DFT results

| crystal | space group | system | method | remark | theoretical bandgap [eV] | experimental value |
|---|---|---|---|---|---|---|
| ordered In0.5Ga0.5P0.5As0.5 | Pmm2 | - | WC | - | 0.23 | - |
| Mn2Co3Pt3 | Pmm2 | on the lattice of Mn2Co3Ni3 | DFT (r2SCAN) | doubtful: it relaxed to a cell whose proportions differ from the given one's by over 8% | 0.00 | - |
| InGaZnO4 (indium gallium zinc oxide) | R3m | -1% (0001) biaxial strain | DFT (PBEsol) | - | 1.15 | unstrained InGaZnO4 (R-3m): band gap 3.27 eV (powder, optical gap) |
| MgBe2As2 | P-3m1 | on the lattice of MgBe2P2 | PBEsol+D3 | doubtful: the gap is so narrow that the bands may be crossed or inverted | 0.14 | - |